Calculated properties

r2SCAN gives an As substitutional on S (As_{S}) (site 3 of 5) in Cd5ZnS5Te (space group Cm) (1 out of 15) a lattice parameter along the a axis of 15.62 Å, a lattice parameter b of 4.090 Å, a lattice parameter c of 10.09 Å, an average bond length at the dopant site (4 nearest neighbors) of 2.506 Å and a lattice volume change on a per-atom basis of 0.558 %. r2SCAN gives an As substitutional on Si (As_{Si}) in palladium silicide (space group Fm-3m) (1 out of 8) a lattice parameter along the a axis of 5.710 Å, an average bond length at the dopant site (8 nearest neighbors) of 2.522 Å and a lattice volume change on a per-atom basis of 1.339 %. r2SCAN gives Ta2VO6 (space group P-31m) a lattice parameter along the a axis of 5.215 Å and a lattice parameter c of 4.467 Å. r2SCAN predicts that Heusler ScCu2Al has a lattice parameter along the a axis of 6.164 Å. In experiments on ScCu2Al (Fm-3m), a = 6.199 Å. r2SCAN gives Hg2Zn5S6Te (space group R3m) a lattice parameter along the a axis of 3.979 Å and a lattice parameter c of 69.05 Å. r2SCAN gives Se substituting for O (site 1 of 3) in MnZn2O3 (space group Cc) (1 in 18) a lattice parameter along the a axis of 5.699 Å, a lattice parameter b of 9.913 Å, a lattice parameter c of 5.682 Å, an average bond length at the dopant site (4 nearest neighbors) of 2.376 Å and a lattice volume change on a per-atom basis of 3.588 %. r2SCAN predicts that BaAu2Ga2 (space group P4/nmm) has a lattice parameter along the a axis of 4.689 Å and a lattice parameter c of 10.38 Å. HSE06 gives RbK2H2F (space group I4/mmm) a lattice parameter along the a axis of 4.015 Å, a lattice parameter c of 16.99 Å, a calculated density of 2.240 g/cm3, a mean distance to the closest neighbouring atom of 2.811 Å and a shortest interatomic distance d_min of 2.800 Å. PBEsol predicts that a Pb substitutional on In (Pb_{In}) in InGaSSe (space group P2/m) (1 out of 8) has a lattice parameter along the a axis of 4.434 Å, a lattice parameter b of 3.868 Å, a lattice parameter c of 10.61 Å, an average bond length at the dopant site (4 nearest neighbors) of 2.819 Å and a lattice volume change on a per-atom basis of -2.884 %. r2SCAN predicts that a Ta substitutional on Hf (Ta_{Hf}) (site 2 of 3) in Hf3TiIn (space group Cmcm) (8.33% Ta doping) has a lattice parameter along the a axis of 4.121 Å, a lattice parameter b of 22.87 Å, a lattice parameter c of 4.404 Å, an average bond length at the dopant site (12 nearest neighbors) of 3.062 Å and a lattice volume change on a per-atom basis of -1.121 %. r2SCAN predicts that a Sn substitutional on Si (Sn_{Si}) in Zn2Si2PAs3 (space group C2) (1 out of 12) has a lattice parameter along the a axis of 12.20 Å, a lattice parameter b of 5.576 Å, a lattice parameter c of 5.561 Å, an average bond length at the dopant site (4 nearest neighbors) of 2.558 Å and a lattice volume change on a per-atom basis of 1.524 %. r2SCAN gives Ca3Mg7Ag4 (space group C2/m) a lattice parameter along the a axis of 16.79 Å, a lattice parameter b of 4.544 Å and a lattice parameter c of 10.56 Å. PBEsol predicts that CoPdSb2 (space group P-3m1) has a lattice parameter along the a axis of 3.951 Å and a lattice parameter c of 5.343 Å. r2SCAN predicts that In7P6Sb (space group P1) has a lattice parameter along the a axis of 4.242 Å, a lattice parameter b of 7.340 Å and a lattice parameter c of 12.71 Å. r2SCAN gives Ir substituting for Pt in L12 PtNi3 (space group Pm-3m) (1 in 8) a lattice parameter along the a axis of 3.622 Å, an average bond length at the dopant site (12 nearest neighbors) of 2.545 Å and a lattice volume change on a per-atom basis of -0.138 %. r2SCAN predicts that an Au substitutional on Ru (Au_{Ru}) (next to 6 Ru and 8 V) in V2Ru3Zn (space group P4/mmm) (1 out of 12) has a lattice parameter along the a axis of 3.014 Å, a lattice parameter c of 8.941 Å, an average bond length at the dopant site (14 nearest neighbors) of 2.806 Å and a lattice volume change on a per-atom basis of 1.252 %.